At the GGA-PBEsol level, trigonal titanium(IV) oxide [P3₂21] (remark: without LO-TO splitting) shows a top zone-centre optical mode of 975 1/cm. In experiments on TiO2 (rutile, P42/mnm), the highest zone-centre phonon is 826 cm⁻¹ (Raman). At the SevenNet-0 (machine-learned potential) level, tetragonal Ce₂NbVO₈ [I-4] (remark: without LO-TO splitting) shows a top zone-centre optical mode of 736 1/cm. At the GFN1-xTB (tight binding) level, Ga5AlAs6 [Pm] (remark: without LO-TO splitting) shows a top zone-centre optical mode of 322 1/cm. At the CHGNet 0.3.0+D3(BJ) (machine-learned potential) level, tetragonal ordered ZnS₀.₅Se₀.₅ [P-4m2] (+0.5% biaxial strain in the (001) plane) (remark: without LO-TO splitting) shows a top zone-centre optical mode of 257 1/cm. At the Stillinger-Weber (force field) level, a two-dimensional structure of WSSe (-0.8% biaxial strain in its plane) (remark: without LO-TO splitting) shows a top zone-centre optical mode of 482 1/cm. According to GGA-PBE, tetragonal PbTiO3 [P4mm] (+1.5% uniaxial strain along [100]) (remark: without LO-TO splitting) has a top zone-centre optical mode of 754 1/cm. As measured, unstrained PbTiO3 (tetragonal perovskite, P4mm) has a highest zone-centre phonon of 626.8 cm⁻¹ (ceramic, 300 K, unpolarised Raman). According to CHGNet 0.3.0 (machine-learned potential), Ga2MoO6 [P42/mnm] (remark: without LO-TO splitting) has a top zone-centre optical mode of 737 1/cm. According to GFN1-xTB (tight binding), h-boron nitride [P6₃/mmc] (-2.4% uniaxial strain along [11-20], other dimensions held) (remark: without LO-TO splitting) has a top zone-centre optical mode of 1339 1/cm. In the lab, unstrained BN (hexagonal, AA' stacking, P63/mmc) shows a highest zone-centre phonon of 1367 cm⁻¹ (infrared spectroscopy). At the r²SCAN level, orthorhombic ordered Ba₀.₅Sr₀.₅TiO₃ [Amm2] (remark: without LO-TO splitting) shows a top zone-centre optical mode of 722 1/cm. At the MACE-MPA-0 (machine-learned potential) level, orthorhombic In₂GaPSb₂ [Imm2] (remark: without LO-TO splitting) shows a top zone-centre optical mode of 293 1/cm. At the MACE-MPA-0 (machine-learned potential) level, monoclinic NbReGe₂Si₂ [Cm] (remark: without LO-TO splitting) shows a top zone-centre optical mode of 298 1/cm. At the PBEsol+D3(BJ) level, trigonal ordered Hg₀.₅Cd₀.₅Se [P3m1] (at 2 GPa) (remark: without LO-TO splitting) shows a top zone-centre optical mode of 203 1/cm. According to r²SCAN, orthorhombic Hg₂ZnTe₃ [Imm2] (+1.5% biaxial strain in the (010) plane) (remark: without LO-TO splitting) has a top zone-centre optical mode of 167 1/cm. According to CHGNet 0.3.0 (machine-learned potential), cubic calcium boride [Pm-3m] (remark: without LO-TO splitting) has a top zone-centre optical mode of 1320 1/cm. When it is measured, the highest zone-centre phonon is 1279 cm⁻¹ (powder, Raman at ambient pressure). At the EAM (force field) level, rhombohedral Co₃PtNi₃ [R3m] (remark: without LO-TO splitting) shows a top zone-centre optical mode of 309 1/cm. According to MACE-MPA-0 (machine-learned potential), rhombohedral BNbC₂ [R3m] (remark: doubtful: it relaxed to a cell whose proportions differ from the given one's by over 8%; without LO-TO splitting) has a top zone-centre optical mode of 730 1/cm. According to GGA-PBE, YInB2N4 [Cm] (at 10 GPa) (remark: without LO-TO splitting) has a top zone-centre optical mode of 1351 1/cm. At the GGA-PBEsol level, trigonal ordered CdS₀.₅Se₀.₅ [P3m1] (on the lattice of Hg2SSe) (remark: without LO-TO splitting) shows a top zone-centre optical mode of 251 1/cm. At the MACE-MPA-0 (machine-learned potential) level, monoclinic Ni₃Cu₃Sn₂ [Pm] (remark: without LO-TO splitting) shows a top zone-centre optical mode of 218 1/cm. According to GGA-PBEsol, hexagonal ordered PdRuGe₀.₅Si₀.₅ [P-6m2] (remark: without LO-TO splitting) has a top zone-centre optical mode of 320 1/cm. At the GGA-PBE level, AuSbSeTe [P3m1] (on the lattice of AgSbSeTe) (remark: without LO-TO splitting) shows a top zone-centre optical mode of 125 1/cm. At the PET-MAD-S 1.6 (machine-learned potential) level, Zr4S5TeSe2 [Cm] (remark: without LO-TO splitting) shows a top zone-centre optical mode of 317 1/cm. According to WC, RuPt [P4/mmm] (-0.8% biaxial strain in the (001) plane) (remark: without LO-TO splitting) has a top zone-centre optical mode of 213 1/cm. According to MACE-MPA-0 (machine-learned potential), rhombohedral Y₃AlN₄ [R-3m] (on the lattice of Sc3AlN4) (remark: without LO-TO splitting) has a top zone-centre optical mode of 726 1/cm.